DFT results

We ran vdW-DF-C09 on orthorhombic Ba3SiSe in Imma and found that its formation energy is -1.01 eV per atom. When tetragonal ZrNbMn2 in P4/mmm is calculated with PBEsol, the density is 8.327 g/cm³, the mean distance to the nearest neighbour is 2.647 Å, the lattice constant a is 3.078 Å, the lattice constant c is 6.190 Å and the mean distance from the Zr site to its 8 nearest neighbours is 2.720 Å. We ran B1WC on trigonal ordered CdBeSe0.5Te1.5 in P3m1 and found that its calculated band gap is 1.64 eV. When Ta4Cr3C7 in R3 (spins up-up-down) is calculated with PBEsol, the density of states within about 0.4 eV of the Fermi level is 0.511 states/eV per atom, the spin polarisation near the Fermi level is 1.35 %, the largest spin moment on one atom is 1.488 μB and the energy relative to the parallel start is 10.29 meV per Cr atom. When Rb2GeClBr5 in I4mm (+2.4% biaxial strain in the (001) plane, other dimensions held) is calculated with HSE06 (remark: doubtful), the hole mass (harmonic mean over directions) is 1.448 m_e. We ran PBEsol on orthorhombic Sr2AuIn in Amm2 and found that its bulk modulus is 33 GPa. We ran CHGNet 0.3.0 (machine-learned potential) on KYS2 in P63/mmc and found that its bulk modulus is 35 GPa. We ran EAM (force field) on CoPt2Cu5 in I4/mmm and found that its bulk modulus is 153 GPa. We ran r2SCAN on rhombohedral lead metastannate in R-3 (at 10 GPa) and found that its hole mass (harmonic mean over directions) is 1.186 m_e. When trigonal Nb3WSi2C6 in P3m1 is calculated with BEEF-vdW, the density of states within about 0.4 eV of the Fermi level is 0.457 states/eV per atom. When CdTe in R3m is calculated with PBE0-1/3, the elastic constant C33 is 71.61 GPa, the elastic constant C44 is 12.95 GPa, the Poisson's ratio (Hill average) is 0.338, the longitudinal speed of sound in a polycrystal is 3.295 km/s, the transverse speed of sound in a polycrystal is 1.631 km/s and the elastic Debye temperature is 166.7 K. In the lab, CdTe (F-43m) shows a Poisson's ratio of 0.4. In the lab, CdTe (cubic, F-43m) shows a Debye temperature of 162 K (300 K). In the lab, CdTe (zincblende, F-43m) shows a longitudinal speed of sound of 3.35 km/s and a transverse speed of sound of 1.7 km/s (300 K). When A15 V3Sn (-2.4% uniaxial strain along [111]) is calculated with HSE06, the calculated band gap is 0.00 eV. In experiments on unstrained V3Sn (A15, Pm-3n), the band gap is 0 eV (a metal, no gap). When HfTa in Pm-3m (-2.25% biaxial strain in the (001) plane) is calculated with HSEsol, the calculated band gap is 0.00 eV. When cubic calcium telluride in Pm-3m is calculated with SCAN, the volume is 30.0 Å³ per atom. In experiments on CaTe (Fm-3m), the volume is 31.93 Å³/atom (diffraction). We ran HSE06 on rhombohedral Hf5C4O in R-3m (-3% uniaxial strain along [11-20], other dimensions held) and found that its calculated band gap is 0.00 eV. We ran vdW-DF-cx on LaYLu2O6 in P4/mmm and found that its mean electron effective mass is 0.70 electron masses. When orthorhombic MoCo5 in Cmmm (+3% biaxial strain in the (100) plane, other dimensions held) is calculated with BEEF-vdW, the density of states within about 0.2 eV of the Fermi level is 1.208 states/eV per atom, the spin polarisation near the Fermi level is -48.56 % and the largest spin moment on one atom is 1.493 μB. When monoclinic scandium dioxide in C2/m (+1.2% biaxial strain in the (001) plane) is calculated with HSE06, the calculated band gap is 5.22 eV. We ran BEEF-vdW on Ti5TaRu6 in Cmmm and found that its density of states within about 0.4 eV of the Fermi level is 0.529 states/eV per atom. We ran r2SCAN on Na2CuBi3ZrS8 in C2/m and found that its calculated band gap is 0.79 eV. We ran r2SCAN on monoclinic Sc5HfN5 in C2/m and found that its lattice constant a is 10.12 Å, its lattice constant b is 4.500 Å, its lattice constant c is 6.380 Å, its density is 5.709 g/cm³, its mean distance to the nearest neighbour is 2.211 Å and its β of the conventional cell is 108.6 °. When orthorhombic CsGaTe2 in Ama2 is calculated with TPSS, the hole mass (harmonic mean over directions) is 0.869 m_e. We ran HSE06+D3 on orthorhombic ordered ZrNBr0.25Cl0.25I0.5 in Aem2 and found that its volume is 23.4 Å³ per atom. We ran HSE06+D3 on OsCl4 in Cmmm (+1% biaxial strain in the (001) plane) and found that its longest distance from Cl to its first shell of neighbours is 2.376 Å and its strain normal to the (001) plane is -0.084 %. When orthorhombic sodium disulfide in Cmce is calculated with PBEsol, the volume is 21.9 Å³ per atom. In the lab, NaS (R-3m) shows a volume of 26.23 Å³/atom (diffraction). When rhombohedral Cd5Zn2Se2Te5 in R3m (+0.8% uniaxial strain along [0001]) is calculated with Stillinger-Weber (force field), the energy relative to the unstrained cell is 0.410 meV/atom and the uniaxial stress, positive in tension is 0.541 GPa. When Ta3Ni4 in I4/mmm (+0.8% biaxial strain in the (110) plane) is calculated with PBEsol, the density of states within about 0.2 eV of the Fermi level is 0.515 states/eV per atom, the energy relative to the unstrained cell is 2.317 meV/atom and the mean in-plane stress, positive in tension is 3.353 GPa. We ran PBEsol on monoclinic V10Cr in C2/m and found that its bulk modulus is 203 GPa. We ran HSE06@PBE on monoclinic mercurous sulfate in P2/c (-2.4% uniaxial strain along [010], other dimensions held) and found that its calculated smallest direct gap is 4.051 eV. When triclinic C8H20Cu2I2N4S4 in P-1 is calculated with DSH+SOC, the calculated smallest direct gap is 4.951 eV. When orthorhombic TaCo2B4 in Immm is calculated with BLYP, the formation energy is -0.37 eV per atom. We ran LDA on Cu4In3Sn3 in P3m1 and found that its density of states within about 0.2 eV of the Fermi level is 0.315 states/eV per atom.